Task: estimate the GGA-PBEsol result for rhombohedral Cu1 In1 S2 (No. 160).
Answer: C$_{44}$ 15.97 GPa, ν (Hill average) 0.355, longitudinal sound speed in the polycrystalline material 4.573 km s⁻¹, transverse sound velocity v$_t$ of the polycrystalline aggregate 2.167 km s⁻¹ and Debye temperature from elastic constants 264.1 K
Measurements on Cu1 In1 S2 (I-42d) find a Debye temperature of 273 K (calorimetric, low-temperature heat capacity).

Task: estimate the HSE06+D3 result for VSeBr (P21/m) (at 2 GPa).
Answer: volume per atom 21.8 Å3/atom

Task: estimate the PET-MAD-S 1.6+D3(BJ) (machine-learned potential) result for rhombohedral Al1 B1 Ga3 P5 (No. 160) (-1.5% [11-20] uniaxial strain).
Answer: volume per atom 18.1 Å3/atom

Q: What does optB88-vdW give for MoSi3C4 (P3m1) (remark: doubtful: it includes the strain energy of another functional's geometry)?
A: The enthalpy of formation is -0.03 eV atom⁻¹.

Q: What does r2SCAN-L give for tetragonal Cu2 Ga1 Pd1 (No. 123)?
A: The volume per atom is 13.3 Å3/atom.

Task: estimate the DFT-LDA result for tetragonal Au1 Ni1 Rh4 (No. 123) (remark: doubtful: it includes the strain energy of another functional's geometry).
Answer: enthalpy of formation 0.12 eV atom⁻¹

Q: What does SOGGA11-X give for orthorhombic Au1 Br1 C1 O1 (No. 59)?
A: The calculated E$_g$ (direct) is 6.365 eV.

Task: estimate the SevenNet-l3i5 (machine-learned potential) result for tetragonal As1 Ba1 Li1 (No. 129).
Answer: B$_0$ 26 GPa

Q: What does HSEsol give for orthorhombic Ge3 Pt1 Sr1 (No. 42)?
A: The volume per atom is 20.0 Å3/atom.

Task: estimate the TASK result for Zr4O (Pm-3m).
Answer: DOS within ~0.2 eV of E$_F$ 0.632 states/eV per atom

Q: What does GGA-PBEsol give for stannite Cu$_2$CdGeTe$_4$ (+0.8% [001] uniaxial strain)?
A: The calculated energy gap is 0.00 eV.

Q: What does LC-ωPBE give for rhombohedral Br6 K1 Na1 Pb2 (No. 146) (uniaxial strain ∥ [1-100]: +2.4%, transverse dimensions constant)?
A: The calculated E$_g$ (direct) is 7.961 eV.